Computed values

## sodium iridium sulfide (NaIrS₂) [No. 164]
DFT-PBEsol results
remark: doubtful
static dielectric constant κ: 12.3

## lithium tantalum oxide (Li₇TaO₆) [No. 146]
DFT (r2SCAN) results
static dielectric constant κ: 12.3

## NaLa2TaS5O [P1]
DFT-PBEsol results
remark: doubtful
static dielectric constant κ: 24.6

## magnesium sulfide (MgS) [No. 160]
DFT (r2SCAN) results
static dielectric constant κ: 6.3
lab value: MgS (rock salt, Fm-3m): static permittivity 11

## Al1 P1 S3 Se1 [No. 1], under biaxial strain of -0.8% in the (001) plane
DFT-PBEsol results
static dielectric constant κ: 8.5

## As1 Rh1 Se1 [No. 198], under biaxial strain of -0.75% in the (111) plane
DFT-PBEsol results
static dielectric constant κ: 26.0

## indium aluminum arsenide (In₂Al₃As₅) [No. 119], cell parameters taken from Ga₂Al₃As₅
DFT-PBEsol results
remark: doubtful
static dielectric constant κ: 12.4

## Cl2 Cs2 I2 Mg1 [No. 139]
BLYP+D3(BJ) results
static dielectric constant κ: 9.9

## As1 Ba4 Br2 Cl3 [No. 44]
DFT-PBEsol results
static dielectric constant κ: 11.0

## strontium calcium lead oxide (SrCaPb₂O₆) [No. 26]
DFT (r2SCAN) results
remark: doubtful
static dielectric constant κ: 29.2

## sodium yttrium indium iodide (NaYIn₂I₆) [No. 146]
DFT-PBEsol results
static dielectric constant κ: 11.3

## yttrium scandium nitride (Y₂Sc₃N₅) [No. 160]
DFT (r2SCAN) results
static dielectric constant κ: 12.7

## barium copper oxide (Ba₂Cu₂O₃) [No. 12]
DFT-PBEsol results
static dielectric constant κ: 10.9

## radium tin fluoride (RaSnF₆) [No. 148], under an applied pressure of 12 GPa
DFT-PBEsol results
static dielectric constant κ: 7.2

## Na2CdZrO4 [I-4]
DFT-PBEsol results
static dielectric constant κ: 6.7

## Mg1 S3 Se1 Zn3 [No. 38], under biaxial strain of -3% in the (001) plane
DFT (r2SCAN) results
static dielectric constant κ: 8.0

## Cs2 I2 O1 Rb2 [No. 139]
DFT-PBEsol results
remark: doubtful
static dielectric constant κ: 7.6

## O7 Si2 Sr1 Ti1 [No. 63], uniaxial [001] strain of +1.5%
r2SCAN+D3(BJ)-ATM results
static dielectric constant κ: 9.6

## scandium niobium oxide (ScNbO₄) [No. 216]
DFT-PBEsol results
static dielectric constant κ: 4.8

## alpha-PbO2-type GeO₂ [No. 60], under biaxial strain of +0.75% in the (001) plane
DFT (r2SCAN) results
static dielectric constant κ: 13.5
lab value: unstrained GeO2 (P42/mnm): static permittivity 14.5 (single crystal, in the basal plane, infrared reflectance)

## Al1 B1 Ga2 P4 [No. 160], (112̄0)-plane biaxial strain: -2.25%, cell clamped out of plane
DFT-PBEsol results
remark: doubtful
static dielectric constant κ: 11.5

## barium osmium oxide (Ba₂OsO₆) [No. 164]
DFT (r2SCAN) results
static dielectric constant κ: 22.1

## CaO [P63/mmc], +0.75% biaxial strain in the (0001) plane
r2SCAN+D4 results
static dielectric constant κ: 13.0
lab value: unstrained CaO (phase not stated): static permittivity 11.8 (granules)

## Ag1 C4 In1 N4 [No. 215]
DFT-PBEsol results
static dielectric constant κ: 3.1

## strontium calcium fluoride (SrCaF₄) [No. 65]
DFT (r2SCAN) results
static dielectric constant κ: 6.7

## Al2 Ge1 P2 Si1 [No. 8]
DFT-PBEsol results
remark: doubtful
static dielectric constant κ: 12.3

## cesium lithium aluminum chloride (Cs₂LiAlCl₆) [No. 164]
DFT (r2SCAN) results
static dielectric constant κ: 6.7

## Cl1 Cs5 F4 [No. 12], applied [100]–[010] shear of +3.38%
DFT (r2SCAN) results
static dielectric constant κ: 10.4

## rubidium lithium thorium oxide (Rb₂Li₂ThO₄) [No. 12], under biaxial strain of +0.75% in the (010) plane
DFT (r2SCAN) results
static dielectric constant κ: 12.9

## lithium strontium silver oxide (LiSr₂AgO₄) [No. 123]
DFT-PBEsol results
remark: doubtful
static dielectric constant κ: 14.4

## F6 Hg1 Si1 [No. 148]
DFT (r2SCAN) results
static dielectric constant κ: 6.8

## La6MoO12 [R-3], +0.75% biaxial strain in the (10-10) plane
DFT (r2SCAN) results
static dielectric constant κ: 33.1